First-principles data

Calculations on Tl2MgSiTe4 (I-42m) with r²SCAN yield a crystallographic density D_x of 6.22 g/cc, an E_hull (compound itself excluded from the hull) of -9 meV atom⁻¹ and a cohesive energy of the solid of 2.94 eV per atom.

With the bands' velocities (r2SCAN, with PBEsol's spin-orbit correction), we obtain for Sn3Te4 (R-3m, No. 166) (spin-orbit: if heavy) a plasma frequency (r2SCAN, with any SOC correction) of 2.82 eV.

With PBEsol, we obtain for ZrTiC (Imma) a formation enthalpy of -0.68 eV per atom.

With r2SCAN with the gap of HSE06, with independent particles, we obtain for 9R-barium manganite an extinction coefficient κ of the film at a wavelength of 365 nm of 0.02 and an optical constant n of the film at a wavelength of 365 nm of 2.90.

With r²SCAN, we obtain for a MoV6(32-51) slab (R-3, No. 148) a surface formation energy of 2.95 J/m2.

With r2SCAN+rVV10, from the optical spectrum, we obtain for Nb4TaC4 (I4/m, No. 87) a Drude plasma energy ħω_p of 3.99 eV.

With r²SCAN, we obtain for AlMn3Mg2 (P63/mmc, No. 194) a formation enthalpy of -0.05 eV per atom.

With r²SCAN, we obtain for AlHg2AgTe4 (I-42m, No. 121) a max. principal κ_L (300 K, BTE, r2SCAN) of 0.71 W m⁻¹ K⁻¹.

With r²SCAN, we obtain for a Ga7Cu2Rh(112) slab (P4/mnc, No. 128) a surface formation energy of 0.85 J/m2.

Experiment gives Bi3SbO7 (P-1) a band gap of 2.71 eV (powder, UV-vis diffuse reflectance). Calculations on Bi3SbO7 (P-1) with HSE06 yield a calculated band gap of 3.53 eV.

Calculations on NbSc4N5 (I4/m, No. 87) with r²SCAN yield a crystallographic density D_x of 5.13 g/cc, an E_hull (compound itself excluded from the hull) of 36 meV atom⁻¹, a cohesive energy of the solid of 6.67 eV per atom and a DOS at the Fermi level of 0.25 per eV per atom.

With Boltzmann equation in r2SCAN, we obtain for Sc3InS6 (R3) a fraction of the phonon thermal conductivity carried by interband tunneling at room temperature (r2SCAN BTE) of 10.04 %, a r2SCAN anisotropy ratio (max/min) of the lattice thermal conductivity κ_L at room temperature of 1.14, a smallest principal value of the lattice thermal conductivity tensor at room temperature calculated with the r²SCAN functional of 2.75 W m⁻¹ K⁻¹, a mean relative phonon linewidth at room temperature (r2SCAN) of 2.3 % and a BTE-calculated mean phonon thermal conductivity κ_ph at room temperature using the r²SCAN functional of 2.88 W m⁻¹ K⁻¹.